Computed values

Q: What does HSE give for 9R Cu(0001) surface (12.4 Å thick film)?
A: The calculated band gap is 0.0 eV.
As measured, bulk Cu (Fm-3m) has a band gap of 0 eV (a metal, no gap).

Q: What does HSE03 give for InLa4Zn2(0001) surface in #166 (8.4 Å thick film)?
A: The calculated band gap is 0.0 eV.

Q: What does HSE give for the (11-20) surface of HfTi2C2 in R-3m (6.3 Å film)?
A: The calculated band gap is 0.0 eV.

Q: What does r²SCAN give for the (100) surface of SrNi2Si2N in I4/mmm (7.6 Å film)?
A: The calculated band gap is 0.0 eV.

Task: estimate the GGA-PBEsol result for Ag4Au5Ge(110) surface in #123 (8.2 Å thick film).
Answer: calculated band gap 0.0 eV

Q: What does MVS give for PtS6Zr2 in #12?
A: The calculated band gap is 1.6 eV.

Q: What does DFT-LDA give for Mg2CoIrSn2 in P-4m2?
A: The calculated band gap is 0.0 eV.

Q: What does HSE give for BaNOY(110) surface in #29 (10.9 Å thick film)?
A: The calculated band gap is 1.8 eV.

Q: What does GGA-PBEsol give for AlBInSb3(010) surface in #8 (8.3 Å thick film)?
A: The calculated band gap is 0.3 eV.

Q: What does sX-LDA give for BaCu2HfSe4 in #23?
A: The calculated band gap is 2.1 eV.

Q: What does HSE give for the (11-20) surface of Zr2N2Te in P63/mmc (5.5 Å film)?
A: The calculated band gap is 1.4 eV.

Q: What does HSE give for La2NiSb in Pnma?
A: The calculated band gap is 0.0 eV.